First-principles data

Calculations on C2 Si2 U3 (I4/mmm, tetragonal) with r2SCAN yield a DOS within ~0.2 eV of E_F of 1.294 states/eV per atom, a spin polarization ratio near the Fermi energy of 65.09 % and a largest local spin magnetic moment μ_spin of 1.878 μB.
With PBEsol, we obtain for Cs1 Ga1 Te2 (Ama2, orthorhombic) (remark: doubtful: two programs disagree under PBEsol) a V/N of 44.8 Å³ per atom. Experimentally, Cs1 Ga1 Te2 (C2/c) has a volume of 38.40 Å³/atom (diffraction).
With WC, we obtain for B19 TiPd a DOS within ~0.4 eV of E_F of 1.200 states/eV per atom.
Calculations on Hf3 Mn1 Pd12 (P4/mmm, tetragonal) (+3% shear strain between [001] and [110]) with r2SCAN yield a DOS within ~0.4 eV of E_F of 0.320 states/eV per atom, a spin polarization ratio near the Fermi energy of 4.70 %, an energy relative to the unstrained structure of 4.595 meV per atom and a shear stress of 3.151 GPa.
Calculations on Y2Zn2Cd (P4/mbm) with PBEsol yield a B_0 of 69 GPa.
Calculations on InS (indium(II) sulfide) (Pnnm, orthorhombic) (+0.5% uniaxial strain along [001]) with HSE06 yield a calculated E_g of 2.55 eV. Experimentally, unstrained InS (β, orthorhombic, Pnnm) has a band gap of 2.07 eV (indirect).
With LDA, we obtain for GeIn2Te4 (I-4m2) a calculated E_g of 0.00 eV.
Calculations on CaSnO3 (calcium metastannate) (I4/mcm, tetragonal) with AM05 yield a formation energy per atom of -2.26 eV per atom.
Calculations on C1 Ga2 V6 (I4/mmm, tetragonal) (+1.5% biaxial strain in the (100) plane) with WC (remark: doubtful: the cells may differ in a second way, such as a distortion that only some of them made, so their differences needn't come from the stated change) yield a DOS within ~0.2 eV of E_F of 0.722 states/eV per atom.
With LDA, we obtain for TiTaNiCu2 (P4/nmm) (-1.2% biaxial strain in the (110) plane) a DOS within ~0.2 eV of E_F of 0.538 states/eV per atom.
With PBEsol+D3, we obtain for Au5 Ga3 (P4/mmm, tetragonal) a calculated E_g of 0.00 eV.
Calculations on La1 Mn1 N1 Si1 (P4/nmm, tetragonal) (no spin) with HSE06 (remark: doubtful: it includes the strain energy of another functional's geometry) yield a ΔE vs. FM start of 1135 meV per Mn atom.